Computed values

Formula	Space group	Method	Bulk modulus [GPa]	experiment
L12 ScAl3	Pm-3m	rVV10	89	bulk modulus 99 GPa (L1_2, 298 K)
LaPO4	P21/c	PBEsol, Reuss's bound at 300 K, on the crystal relaxed again in that	105	bulk modulus 99 GPa (monazite)
Mo	Im-3m	DFT-PBEsol	282	bulk modulus 273 GPa (bcc, 298 K)
infinite-layer NiLaO2	-	DFT-HSE06	156	-
zinc-blende CuCl	F-43m	HSE06+D3	55	bulk modulus 39.3 GPa (sphalerite)
MgCa2Si2O7	P-421m	PBE+D3	92	bulk modulus 93.5 GPa (powder, synchrotron X-ray diffraction)
C15 Cr2Zr	Fd-3m	revPBE	173	bulk modulus 162 GPa (C15)
rocksalt PbSe	-	HSEsol	56	bulk modulus 54.1 GPa
LiF	-	revPBE+D3	72	bulk modulus 67.1 GPa
cubic perovskite MnTlCl3	Pm-3m	MS2	40	-
PbMg2	Fm-3m	vdW-DF2	26	bulk modulus 38.6 GPa (Voigt average from measured stiffnesses)
ScF3	Pm-3m	rVV10	93	bulk modulus 60 GPa (powder, high-pressure diffraction in silicone oil)
Ca3Al2Si3O12	Ia-3d	revTPSS	161	bulk modulus 166.9 GPa (grossular, 298 K, isothermal, Reuss, from equation of state)
RbTi2P3O12	R-3c	PET-OMat, Reuss's bound at 300 K, on a structure that the potential relaxed and DFT didn't	112	bulk modulus 104 GPa (R-3c, single crystal, high-pressure single-crystal XRD)
Rh	-	HSE06+D3	329	bulk modulus 270.4 GPa (298 K, isothermal)
hexagonal TaB2	-	r²SCAN+D3	325	bulk modulus 336.3 GPa (AlB2-type hexagonal, powder, equation of state from high-pressure X-ray diffraction)